At the PET-OMAD-S (machine-learned potential) level, TaWAs4 (#65) shows a modulus of rigidity (Hill average) of 77.45 GPa and a Hill-averaged Young's modulus of 198.4 GPa.

According to SevenNet-0+D3(BJ) (machine-learned potential), CaZnCl4 (#10) has a modulus of rigidity (Hill average) of 10.30 GPa, a Hill-averaged Young's modulus of 26.48 GPa and a Poisson's ratio (Voigt–Reuss–Hill average) of 0.285.

According to DFT (PBEsol), MgHfO3 (R3c) has a modulus of rigidity (Hill average) of 91.46 GPa, a Hill-averaged Young's modulus of 231.7 GPa, a single-crystal elastic constant C11 of 300.1 GPa, a single-crystal elastic constant C12 of 122.9 GPa and a single-crystal elastic constant C13 of 99.02 GPa.

At the DFT (PBE) level, TaCu (#221) (initialized in the CsCl-type phase) shows a modulus of rigidity (Hill average) of 35.42 GPa, a Hill-averaged Young's modulus of 99.95 GPa, an energy relative to the CuPt-type phase of -66.01 meV atom⁻¹ and a Poisson's ratio (Voigt–Reuss–Hill average) of 0.411.

According to MACE-MPA-0 (machine-learned potential), La3ScN (#221) has a modulus of rigidity (Hill average) of 29.99 GPa, a Hill-averaged Young's modulus of 74.79 GPa, a single-crystal elastic constant C11 of 79.05 GPa, a single-crystal elastic constant C12 of 34.39 GPa and a single-crystal elastic constant C44 of 36.53 GPa.

At the DFT (PBE) level, C (carbon) (#227) shows a modulus of rigidity (Hill average) of 520.7 GPa, a Hill-averaged Young's modulus of 1113 GPa, a single-crystal elastic constant C11 of 1053 GPa, a single-crystal elastic constant C12 of 119.0 GPa and a single-crystal elastic constant C44 of 560.0 GPa. Experimentally, it has a shear modulus of 540 GPa (diamond), a Young's modulus of 1140 GPa (diamond, approximate), a C11 of 1100 GPa (diamond, single crystal, accuracy about 10 per cent, diffuse X-ray scattering), a C12 of 125 GPa (cubic, single crystal) and a C44 of 577 GPa (cubic, single crystal).

At the PET-OMat-S (machine-learned potential) level, Li2GaVO4 (C2/m) shows a modulus of rigidity (Hill average) of 64.56 GPa, a Hill-averaged Young's modulus of 164.6 GPa, a Poisson's ratio (Voigt–Reuss–Hill average) of 0.275, a polycrystalline longitudinal elastic wave velocity vl of 6.873 km/s, a vt (polycrystal) of 3.830 km/s and a Debye temperature ΘD from the average sound velocity of 602.4 K.

At the DFT (PBE) level, rock salt germanium selenide shows a modulus of rigidity (Hill average) of 44.41 GPa, a Hill-averaged Young's modulus of 106.0 GPa, a single-crystal elastic constant C11 of 158.1 GPa, a single-crystal elastic constant C12 of 7.33 GPa, a single-crystal elastic constant C44 of 30.70 GPa and a Poisson's ratio (Voigt–Reuss–Hill average) of 0.193.

At the MACE-MPA-0 (machine-learned potential) level, VTa2C3 (P-3m1) shows a modulus of rigidity (Hill average) of 199.1 GPa, a Hill-averaged Young's modulus of 496.8 GPa, a single-crystal elastic constant C11 of 589.7 GPa, a single-crystal elastic constant C12 of 183.2 GPa, a single-crystal elastic constant C13 of 216.0 GPa and a single-crystal elastic constant C33 of 545.1 GPa.

At the Stillinger-Weber (force field) level, zinc-blende ZnSe (F-43m) shows a modulus of rigidity (Hill average) of 26.92 GPa, a Hill-averaged Young's modulus of 70.61 GPa, an E − EWZ of 0.00 meV atom⁻¹, a Poisson's ratio (Voigt–Reuss–Hill average) of 0.312, a polycrystalline longitudinal elastic wave velocity vl of 4.324 km/s and a vt (polycrystal) of 2.261 km/s. Measurements on it find a shear modulus of 29.1 GPa, a Young's modulus of 67 GPa (zincblende), a Poisson's ratio of 0.28 (polycrystal, CVD), a longitudinal speed of sound of 4.27 km/s (298 K) and a transverse speed of sound of 2.46 km/s.

At the MACE-MPA-0 (machine-learned potential) level, In3As2Sb (#8) (ordered Cm structure with 44% unlike-atom pairs) shows a modulus of rigidity (Hill average) of 18.15 GPa, a Hill-averaged Young's modulus of 48.11 GPa, a Poisson's ratio (Voigt–Reuss–Hill average) of 0.325, an empirical-model Hv of 2.741 GPa, a polycrystalline longitudinal elastic wave velocity vl of 3.616 km/s and a vt (polycrystal) of 1.841 km/s.

At the rev-vdW-DF2 level, MoSeTe (#187) shows a modulus of rigidity (Hill average) of 33.42 GPa, a Hill-averaged Young's modulus of 80.45 GPa, a single-crystal elastic constant C11 of 151.4 GPa, a single-crystal elastic constant C12 of 35.85 GPa and a single-crystal elastic constant C13 of 12.40 GPa.